[r2SCAN+rVV10] ZrP2O7 in Pnnm, (001) surface, 5.4 Å film: electron affinity = 4.70 eV
[GGA-PBEsol] VAgK2S4(010) surface in #70, 9.6 Å thin film: electron affinity = 4.27 eV
[GGA-PBEsol] ordered TlTe0.5S1.5 in #62, Tl-site Pb, 1 out of 8: lattice constant a = 7.915 Å, lattice constant b = 13.17 Å, lattice constant c = 5.998 Å, mean distance from the doped site to its 6 nearest neighbours = 3.048 Å, change in volume per atom = 0.259 %
[HSE] ordered Ga0.875Al0.125As in #42, Ga-site Zn (site 2 of 3), 1 out of 14: calculated widest gap near the Fermi level = 1.472 eV, calculated gap between filled and empty levels = 0.000 eV
[SOGGA] Pt5InGe in P4/mmm, Ag substituting for Pt (12-fold site), 1 in 20: density of states within about 0.4 eV of the Fermi level = 0.392 states/eV per atom
[HSE06+D3(BJ)] WSSe in #6, 2D sheet, 4L: calculated band gap = 1.56 eV; vs experiment: WSSe (P3m1): optical gap 1.84 eV (film, 1 layer, photoluminescence band centre)
[optB88-vdW] Bi8Rh3Y4 in #115, neutral Rh-on-Bi antisite defect (site 3 of 4), 30-site supercell, all Δμ = 0 relative to the elemental phases (remark: doubtful: it includes the strain energy of another functional's geometry): formation energy = 1.25 eV
[WC] NiMgSi(100) surface in #129, 9.6 Å thin film: surface energy = 1.50 J/m²
[r²SCAN] beta-mercury(II) sulfide in #216, Hg-site Ge, 1 out of 16: substitution energy = 0.72 eV
[PET-OMat-S (machine-learned potential)] HfTa2Cr8Al in P3m1, Nb substituting for Ta (next to 12 Cr, 3 Hf and 1 Ta), 1 in 6: substitution energy = 0.21 eV
[r²SCAN] SbVO4 in P21/c, (001) surface, 5.2 Å film (remark: not the ground state): magnetic moment = 0.00 μB per atom
[PET-MAD-S 1.6+D3(BJ) (machine-learned potential)] InAgMg2Se4 in #8, Ag-site Cu, 1 out of 4: substitution energy = -0.10 eV
[rVV10] HfSn3S3Se5 in P3m1, Cl substituting for S (site 3 of 3), 1 in 9 (remark: doubtful): net spin moment of the cell = 0.161 μB, largest spin moment on one atom = 0.016 μB
[r²SCAN] ScAuIn in P-6m2, (11-20) surface, 11.6 Å film: calculated band gap = 0.00 eV
[HSE] YPdAl5 in P4/mmm, Zn substituting for Pd, 1 in 4: substitution energy = 3.11 eV
[GGA-PBEsol] PdBaS6 in #2: volume = 28.4 Å³ per atom
[r²SCAN] ordered Ge0.0625Si0.9375 in #146, neutral Si monovacancy (site 1 of 7), Si-rich case, periodic cell with 32 atoms: formation energy = 2.24 eV
[r²SCAN] CoYSi in #129: lattice constant a = 3.877 Å, lattice constant c = 6.998 Å
[DFT-LDA] Zn5CdS5Se in #8, S-site Cl (site 1 of 5), 1 out of 15 (remark: doubtful: it includes the strain energy of another functional's geometry): substitution energy = 1.06 eV
[r²SCAN] Zr3YC2S2 in #156: lattice constant a = 3.481 Å, lattice constant c = 12.42 Å, density = 5.741 g/cm³, mean distance to the nearest neighbour = 2.443 Å, shortest distance between two atoms = 2.319 Å
[HSE] Al5AgTi4(110) surface in #123, 8.0 Å thin film: work function = 4.22 eV
[GGA-PBEsol] K2TeBr4I2 in #12, neutral I monovacancy, periodic cell with 36 atoms: net spin moment of the cell = 1 μB, largest spin moment on one atom = 0.319 μB
[DFT-LDA] ordered In0.5Ga0.5Se in #156, neutral Se monovacancy (site 4 of 4), periodic cell with 32 atoms: calculated gap between filled and empty levels = 0.184 eV
[optB88-vdW] AlZr2N(11-20) surface in #166, 9.6 Å thin film (remark: doubtful: it includes the strain energy of another functional's geometry): surface energy = 2.03 J/m²
[HSE] Al5Ni4Ru in #123: density of states within about 0.4 eV of the Fermi level = 0.296 states/eV per atom
[HSE] CuPt3Y2(10-10) surface in #194, 14.1 Å thin film: density of states within about 0.2 eV of the Fermi level = 0.411 states/eV per atom
[optB88-vdW] Nb6Ta2AsP7 in #38, neutral Nb monovacancy (site 4 of 4), periodic cell with 32 atoms: calculated gap between filled and empty levels = 0.000 eV
[OFR2] UNi4In in F-43m (remark: doubtful): spin polarisation near the Fermi level = 27.24 %, largest spin moment on one atom = 0.802 μB
[GGA-PBEsol] AlCrTi4C2(11-20) surface in #187, 7.5 Å thin film: work function = 3.28 eV
[GGA-PBEsol] SnAg2Se3, (010)-oriented slab, around 13 Å thick, {110} surface in the parent cubic setting: lattice constant a = 4.267 Å, lattice constant b = 6.019 Å, mean distance to the nearest neighbour = 2.533 Å, height between the outermost atoms = 10.72 Å
[r2SCAN+rVV10] Au6Ag in P4/mmm, Zn substituting for Ag, 1 in 4 (remark: doubtful): substitution energy = -0.31 eV
[r²SCAN] Cu4Ag3(010) surface in #8, 4.1 Å thin film: work function = 4.24 eV